C15 Pt2La (Fd-3m) | GGA-PBEsol | formation energy: -1.1 eV per atom
FeY2NaO6 (R-3, no. 148) | WC+U | largest spin moment on one atom: 2.923 μB
Ni4GeSi3 (Pm, no. 6) | DFT-LDA | density of states within about 0.2 eV of the Fermi level: 0.301 states/eV per atom
GaP | LAK (remark: without LO-TO splitting) | highest zone-center phonon frequency: 363 cm⁻¹ [measured: highest zone-centre phonon = 364.2 cm⁻¹ (far-infrared ellipsometry)]
Ga2InAs3 (I-4m2, no. 119), -1.6% biaxial strain in the (001) plane | GGA-PBEsol | lattice constant a: 4.033 Å | lattice constant c: 17.74 Å | density: 5.513 g/cm³ | mean distance to the nearest neighbour: 2.476 Å | shortest distance from As to its first shell of neighbours: 2.451 Å | longest distance from As to its first shell of neighbours: 2.596 Å
Ta2NbN3 (P3), -2.4% uniaxial strain along [11-20] | GGA-PBEsol (remark: doubtful: the average over energy may be far from the value at the Fermi level itself, and can even change the other way) | density of states within about 0.4 eV of the Fermi level: 0.124 states/eV per atom
AlGaIn2O6 (Cm, no. 8), +3% biaxial strain in the (001) plane | GGA-PBE | energy relative to the unstrained cell: 11.96 meV/atom | mean in-plane stress, positive in tension: 5.569 GPa
MoTe4Br, free-standing 2D crystal, +2% uniaxial strain in its plane, at right angles to a shortest lattice vector, other dimensions held | GGA-PBEsol | energy relative to the unstrained cell: -0.310 meV/atom | uniaxial stress, positive in tension: 0.076 N/m
AlNi (P-6m2, no. 187), on the lattice of NiPt | GGA-PBE | net magnetic moment: 0.0 μB per atom
TaAs (I41md, no. 109) | HSE06 hybrid DFT | computed band gap: 0.0 eV
cubic perovskite BaGeO3 (Pm-3m), at 2 GPa | DFT-LDA | volume: 11 Å³ per atom
ZnMgSe2 (R-3m, no. 166), +2% uniaxial strain along [0001] | GGA-PBE (remark: doubtful: the gap is so narrow that the bands may be inverted) | mean electron effective mass: 0.21 electron masses
NiZrHf2Si4 (Pm, no. 6) | GGA-PBE | formation energy: -0.6 eV per atom
Ag2AlBZrO6 (R3m, no. 160) | SCAN | mean electron effective mass: 0.37 electron masses
bcc Sr | GGA-PBEsol | density: 2.848 g/cm³ | mean distance to the nearest neighbour: 4.049 Å | lattice constant a: 4.675 Å | shortest distance from Sr to another atom: 4.049 Å [measured: density = 2.52 g/cm³ (γ, bcc, high-temperature phase, actual measurement temperature unclear), a = 4.85 Å (γ, bcc, high-temperature phase, stable above 813 K)]
VHfN2 (P4/mmm, no. 123), no spin | GGA-PBE (remark: doubtful: it includes the strain energy of another functional's geometry) | energy relative to the ferromagnetic start: 47.04 meV per V atom
Pd2SbHg (Fm-3m, no. 225) | GGA-PBEsol (remark: doubtful) | mean Fermi velocity: 7.775 10⁵ m/s
PtHfS2Se2 (Pm, no. 6), +4.5% shear strain between [010] and [100] | PBE+D3(BJ) | lowest optical phonon at the zone centre (negative if imaginary): 74.34 cm⁻¹
BaFe2P2I2 (Immm), spins alternating (110) planes | GGA-PBEsol | density: 4.981 g/cm³ | mean distance to the nearest neighbour: 2.394 Å
SiGe (P-6m2), +2.4% biaxial strain in the (10-10) plane, other dimensions held | Tersoff (force field) | energy relative to the unstrained cell: 15.25 meV/atom | mean in-plane stress, positive in tension: 4.543 GPa
NbOTe (Cmmm, no. 65) | PET-OMat-S (machine-learned potential) | shear modulus (Hill average): 50.68 GPa | Young's modulus (Hill average): 132.9 GPa
MgHfAs2 (I-42d) | GGA-PBE (remark: doubtful) | hole mass (harmonic mean over directions): 1.347 m_e
rhombohedral GeTe, +1.6% biaxial strain in the (11-20) plane | GGA-PBE | lowest optical phonon at the zone centre (negative if imaginary): 90.79 cm⁻¹
Ti2CN (Pmm2) | r2SCAN meta-GGA | longest distance from C to its first shell of neighbours: 2.183 Å
InSc3B2N6 (C2, no. 5) | r2SCAN meta-GGA | mean electron effective mass: 0.44 electron masses
GaInSe2 (I222, no. 23), -0.75% biaxial strain in the (001) plane | r2SCAN meta-GGA | longest distance from Ga to its first shell of neighbours: 3.482 Å | strain normal to the (001) plane: 0.596 %
ScSi2VO8 (I-4m2, no. 119) | GGA-PBE | formation energy: -2.6 eV per atom
V2S3Se (P3m1, no. 156), on the lattice of Hf2S3Se | vdW-DF-C09 (remark: doubtful) | density of states within about 0.2 eV of the Fermi level: 0.500 states/eV per atom | spin polarisation near the Fermi level: 23.33 %
NiCu3Al4 (Pmmm), +1.2% uniaxial strain along [100] | GGA-PBEsol | computed band gap: 0.0 eV
MnCoSn2O6 (R3), -1.5% biaxial strain in the (0001) plane | GGA-PBE (remark: not the ground state) | lattice constant a: 5.308 Å | lattice constant c: 14.47 Å | density: 6.312 g/cm³ | mean distance to the nearest neighbour: 2.052 Å | shortest distance from O to its first shell of neighbours: 2.037 Å | longest distance from O to its first shell of neighbours: 2.353 Å
ReNbS4, free-standing 2D crystal, +1.6% biaxial strain in its plane | GGA-PBEsol | mean electron effective mass: 1.02 electron masses
Cd5S4Se (Cm, no. 8), +3% biaxial strain in the (010) plane, other dimensions held | r2SCAN meta-GGA | hole mass (harmonic mean over directions): 0.340 m_e | mean in-plane stress, positive in tension: 3.519 GPa